trigonal AlIn5N6 [P3m1] by PET-OMAD-S (machine-learned potential) -> volume 15 Å³ per atom
YSc2InN4 [Pmm2] by GGA-PBEsol -> volume 12 Å³ per atom
monoclinic SnGeSiN4 [Cm] by optB88-vdW -> volume 11 Å³ per atom
hexagonal ZnTe [P6_3mc], -1% biaxial strain in the (0001) plane by DFT-LDA -> volume 28 Å³ per atom [experimental value: unstrained ZnTe (F-43m): volume = 28.08 Å³/atom (diffraction)]
3C-SiC by GFN1-xTB (tight binding) -> volume 11 Å³ per atom [experimental value: volume = 10.35 Å³/atom (diffraction)]
monoclinic InAlSc4N6 [C2/m], -0.5% uniaxial strain along [010] by PET-OMAD-S (machine-learned potential) -> volume 11 Å³ per atom
rhombohedral ordered Cd0.5Mg0.5CS3 [R-3], +1% biaxial strain in the (0001) plane by GGA-PBE -> volume 20 Å³ per atom
Ti3C2Si [P63/mmc] by GGA-PBE -> volume 12 Å³ per atom [experimental value: volume = 11.96 Å³/atom (diffraction)]
Pb2ZrTiO6 [P4mm], -1% uniaxial strain along [110] by GGA-PBEsol -> volume 13 Å³ per atom
trigonal ordered Sn0.25Ge0.375Si0.375 [P3m1], at 8 GPa by PET-OMAD-S (machine-learned potential) -> volume 22 Å³ per atom
tetragonal Mg2SO [P4/mmm] by GGA-PBEsol -> volume 14 Å³ per atom
AuInO2 [P63/mmc] by GGA-PBEsol -> volume 15 Å³ per atom
orthorhombic ordered VTa0.5Nb0.5O4 [C222] by SevenNet-0 (machine-learned potential) -> volume 13 Å³ per atom
tetragonal ordered Hf0.5Ti0.5N [P4/mmm], +0.8% uniaxial strain along [110] by GGA-PBE -> volume 11 Å³ per atom
hcp Cu [P63/mmc], +0.75% biaxial strain in the (10-10) plane by GGA-PBEsol -> volume 11 Å³ per atom [experimental value: unstrained Cu (Fm-3m): volume = 11.81 Å³/atom (diffraction)]
PtGe2 [Pnnm], -1% biaxial strain in the (001) plane by GGA-PBEsol -> volume 17 Å³ per atom [experimental value: unstrained PtGe2 (Pnnm): volume = 17.39 Å³/atom (diffraction)]
orthorhombic Zn3STe2 [C222], -2.4% biaxial strain in the (001) plane by GGA-PBE -> volume 26 Å³ per atom
monoclinic In3PAsSb [Cm] by SevenNet-0 (machine-learned potential) -> volume 31 Å³ per atom
orthorhombic CuCsCl3 [C222_1] by SevenNet-0 (machine-learned potential) -> volume 29 Å³ per atom [experimental value: CuCsCl3 (P6122): volume = 26.94 Å³/atom (diffraction)]
HfNbN2 [Cm], +2% biaxial strain in the (001) plane by PET-MAD-S 1.6 (machine-learned potential) -> volume 12 Å³ per atom
β′-AlNi2Ti by GGA-PBEsol -> volume 12 Å³ per atom
monoclinic SnSi3CGe3 [Cm] by GFN1-xTB (tight binding) -> volume 20 Å³ per atom
cubic InF3 [Pm-3m] by DFT-LDA -> volume 17 Å³ per atom [experimental value: InF3 (R-3c): volume = 15.19 Å³/atom (diffraction)]
monoclinic ordered Sn0.5Si0.5O2 [C2], +3% biaxial strain in the (100) plane by SevenNet-0 (machine-learned potential) -> volume 19 Å³ per atom